With DFT-r2SCAN, we obtain for the (101) surface of Ti5Fe4Ga (P4/mmm) (8.6 Å film) a work function of 3.84 eV.

Calculations on monoclinic Zr3TaSe8 (C2/m, no. 12) with r2SCAN+D3(BJ)-ATM yield a volume of 24.7 Å³ per atom.

With PET-MAD-S 1.6+D3(BJ) (machine-learned potential), we obtain for yttrium at the titanium position (Y_Ti) (10-fold site) in rhombohedral Ti2PtNiSi2 (R3m, no. 160) (1 in 8) a substitution energy of 0.66 eV.

With MACE-MPA-0 (machine-learned potential), we obtain for rhombohedral CaBiO3 (R-3, no. 148) a shear modulus (Hill average) of 47.99 GPa, a Young's modulus (Hill average) of 125.1 GPa, an elastic constant C11 of 196.7 GPa, an elastic constant C12 of 97.18 GPa, an elastic constant C13 of 68.28 GPa and an elastic constant C33 of 127.3 GPa.

With PET-OMAD-S (machine-learned potential), we obtain for arsenic at the tellurium position (As_Te) (site 3 of 8) in trigonal ordered Cd0.875Zn0.125Te (P3m1, no. 156) (1 in 24) a substitution energy of 1.18 eV.

Calculations on trigonal Ti9Zn3CN2 (P-3m1, no. 164) with HISS yield a density of states within about 0.4 eV of the Fermi level of 0.451 states/eV per atom.

With HSEsol, we obtain for a (11-20) film of Cs2KI3 (about 10 Å thick ({110} on the underlying cubic axes), with Tl for the outermost Cs) a calculated smallest direct gap of 3.932 eV.

Calculations on Rh substituting for Co in HfCo4Ag (F-43m) (1 in 16) with DFT-HSE06 (remark: doubtful: the cell isn't fully relaxed) yield a density of states within about 0.4 eV of the Fermi level of 0.364 states/eV per atom, a spin polarisation near the Fermi level of -4.59 %, a net spin moment of the cell of 26.26 μB and a largest spin moment on one atom of 2.110 μB.

Calculations on the neutral chlorine vacancy (V_Cl) in a sheet of CoAlCl6 (32-atom cell) with r2SCAN+rVV10 (remark: doubtful: the run may have ended in a false, metastable or unconverged electronic or spin state) yield a net spin moment of the cell of 13 μB and a largest spin moment on one atom of 2.878 μB.

Calculations on tetragonal PdPt3Ni4Sn8 (I4mm, no. 107) with vdW-DF2 (remark: doubtful: the cell and its end members may not have kept one structure) yield an energy of mixing from PdNiSn2 and PtNiSn2 in the P4mm structure of -0.240 meV/atom.

Calculations on oxygen at the bromine position (O_Br) in hexagonal lanthanum bromide (P63/m, no. 176) (16.7% O) with DFT-PBEsol yield a calculated widest gap near the Fermi level of 2.433 eV and a calculated gap between filled and empty levels of 0.101 eV. When undoped LaBr3 (P63/m) is measured, the band gap is 5.9 eV.

With DFT-HSE06, we obtain for a rhombohedral La2RuSi(11-20) slab (R3m, no. 160) (10.4 Å film) a calculated band gap of 0.00 eV.